{"compound": "VCrFe4Pt18", "space_group": "I4/mmm, tetragonal", "method": "PBEsol", "remark": "not the ground state", "mean atomic volume [Å3/atom]": 14.4}
{"compound": "Ta2NbGa2", "space_group": "P4/mbm, tetragonal", "method": "HSEsol", "mean atomic volume [Å3/atom]": 16.2}
{"compound": "In4PbGe3Te4", "space_group": "Pm, monoclinic", "method": "r²SCAN+D3(BJ)", "mean atomic volume [Å3/atom]": 32.8}
{"compound": "NaBiAg2Cl6", "space_group": "R3, rhombohedral", "system": "at 6 gigapascals", "method": "r2SCAN", "mean atomic volume [Å3/atom]": 22.1}
{"compound": "NbTa3B4", "space_group": "Pmm2, orthorhombic", "method": "vdW-DF3-opt2", "mean atomic volume [Å3/atom]": 11.2}
{"compound": "LiAcFeH6", "space_group": "P3m1, trigonal", "system": "uniaxial [0001] strain of -1%", "method": "r2SCAN", "mean atomic volume [Å3/atom]": 9.8}
{"compound": "NbFe4Co", "space_group": "F-43m, cubic", "method": "GAM", "remark": "doubtful", "mean atomic volume [Å3/atom]": 13.1}
{"compound": "YAuSi", "space_group": "P63/mmc", "measured": "YAuSi (P63mc): volume 20.03 Å³/atom (diffraction)", "method": "rev-vdW-DF2", "mean atomic volume [Å3/atom]": 20.5}
{"compound": "MgLa3O", "space_group": "Pmmm, orthorhombic", "method": "MS0", "mean atomic volume [Å3/atom]": 27.1}
{"compound": "B1 indium arsenide", "system": "at 1 gigapascals", "measured": "InAs (F-43m) at ambient pressure: volume 27.79 Å³/atom (diffraction)", "method": "vdW-DF3-opt2", "mean atomic volume [Å3/atom]": 22.9}
{"compound": "LaLuCu2O6", "space_group": "R32, rhombohedral", "system": "at 8 gigapascals", "method": "r2SCAN", "mean atomic volume [Å3/atom]": 10.6}
{"compound": "Mn2Ir", "space_group": "C2/m, monoclinic", "method": "PBEsol", "mean atomic volume [Å3/atom]": 11.6}
{"compound": "C10Br22", "space_group": "P-1, triclinic", "system": "-0.8% (100) biaxial strain", "method": "rVV10", "mean atomic volume [Å3/atom]": 24.3}
{"compound": "Pt7Al", "space_group": "Fm-3m, cubic", "method": "EAM (force field)", "mean atomic volume [Å3/atom]": 15.0}
{"compound": "Ti6RhPd", "space_group": "Pm-3, cubic", "method": "r2SCAN", "mean atomic volume [Å3/atom]": 15.8}
{"compound": "MgCdHg2Se4", "space_group": "P3m1", "system": "P3m1 order with 40% unlike pairs", "method": "r2SCAN", "mean atomic volume [Å3/atom]": 28.6}
{"compound": "ZrNb3Si2", "space_group": "Fmm2, orthorhombic", "system": "+1% (010) biaxial strain", "method": "SevenNet-l3i5 (machine-learned potential)", "mean atomic volume [Å3/atom]": 17.3}
{"compound": "Cs2AuBi", "space_group": "Cmcm, orthorhombic", "method": "PBEsol", "mean atomic volume [Å3/atom]": 42.4}
{"compound": "SiC2N4", "space_group": "Pn-3m", "system": "+3% biaxial strain in the (001) plane", "method": "WC", "mean atomic volume [Å3/atom]": 21.4}
{"compound": "ZrFeRu4", "space_group": "F-43m, cubic", "method": "GAM", "mean atomic volume [Å3/atom]": 15.9}
{"compound": "HfMo2CrN4", "space_group": "P3m1", "method": "PBEsol", "mean atomic volume [Å3/atom]": 9.8}
{"compound": "Zr6CSb", "space_group": "R-3, rhombohedral", "method": "r2SCAN", "mean atomic volume [Å3/atom]": 21.0}
{"compound": "NaSe", "space_group": "Cmce", "method": "LDA", "remark": "doubtful: it relaxed to a cell whose proportions differ from the given one's by over 8%", "mean atomic volume [Å3/atom]": 21.4}
{"compound": "Pb6CdS7", "space_group": "I4/mmm, tetragonal", "system": "+1% (001) biaxial strain", "method": "PET-OMAD-S (machine-learned potential)", "mean atomic volume [Å3/atom]": 25.5}